| Crystal | Space group | Theory | Volume [Å³/atom] | expt. |
|---|---|---|---|---|
| CrB-type yttrium monosilicide | Cmcm, no. 63 | DFT (LDA) | 20.5 | - |
| delafossite silver aluminate | R-3m, no. 166 | HSE12 | 10.9 | AgAlO2 (P63/mmc): volume 11.09 Å³/atom (diffraction) |